TiPtS2Se2 (P-3m1, No. 164)
functional: r2SCAN+D3(BJ)
a-axis length: 3.569 Å
unit-cell parameter c: 11.21 Å
crystallographic density Dx: 6.247 g cm⁻³
average nearest-neighbor distance: 2.470 Å

GeSc2Te4 (R-3m, No. 166), ε_biax = +1.5% in the (0001) plane
functional: r2SCAN+rVV10
relative change in the (0001) interplanar spacing: -1.006 %

Cs3RbAg2Bi2 (Pm, No. 6)
functional: LC-ωPBE
remark: without LO-TO splitting
highest-frequency Γ mode without LO–TO splitting: 179 cm^-1

In2Ga2SbAs3 (R3m, No. 160)
functional: PBEsol0
calculated bandgap energy: 0.58 eV

Fe2Ga3 (P-3m1)
functional: MS-PBEl
magnetic moment: 0.84 Bohr magnetons per atom

BaPtAu4 (Cmmm, No. 65)
functional: optB88-vdW
average volume per atom: 22.0 Å³/atom

Fe2Co3Ge (P-3m1)
functional: SevenNet-l3i5 (machine-learned potential)
lowest q = 0 optical phonon frequency ν_opt (minus sign if imaginary): 83.74 cm^-1

Sc3As2S (Immm)
functional: DFT-HSE06
heat of formation: -1.78 eV per atom

Mg4Cu2In (R-3m)
functional: DFT-PBEsol
DOS near EF (about ±0.2 eV): 0.350 states/eV per atom
shear modulus (VRH average): 13.29 GPa
E_Hill: 36.74 GPa
elastic tensor component C11: 84.98 GPa
elastic tensor component C12: 65.65 GPa
elastic tensor component C13: 27.60 GPa

BaCaIrAgN (Imma, No. 74), ε_biax = -1% in the (001) plane
functional: HISS+SOC
DOS near EF (about ±0.2 eV): 0.396 states/eV per atom
energy relative to the unstrained structure: 3.137 meV atom⁻¹
average of the two in-plane principal stresses (tension taken as positive): -2.179 GPa

NaTlO (R-3m, No. 166)
functional: rev-vdW-DF2
average volume per atom: 19.0 Å³/atom

Cd5HgS4Se2 (P-3m1, No. 164)
functional: DFT-r2SCAN
lowest q = 0 optical phonon frequency ν_opt (minus sign if imaginary): -126.0 cm^-1

InSn (P4/mmm, No. 123), under 2 GPa pressure
functional: MACE-MPA-0 (machine-learned potential)
remark: doubtful: it relaxed to a cell whose proportions differ from the given one's by over 8%
lowest q = 0 optical phonon frequency ν_opt (minus sign if imaginary): 39.23 cm^-1

TeO2 (C2, No. 5)
functional: SevenNet-l3i5 (machine-learned potential)
average volume per atom: 16.7 Å³/atom
measured: TeO2 (P41212): volume 14.66 Å³/atom (diffraction)

SrLaIr (Cmcm), on the lattice of SrLaCo
functional: DFT-PBEsol
remark: without LO-TO splitting
highest-frequency Γ mode without LO–TO splitting: 131 cm^-1

In2GaAs2Bi (Cm, No. 8)
functional: DFT-PBEsol
heat of formation: -0.10 eV per atom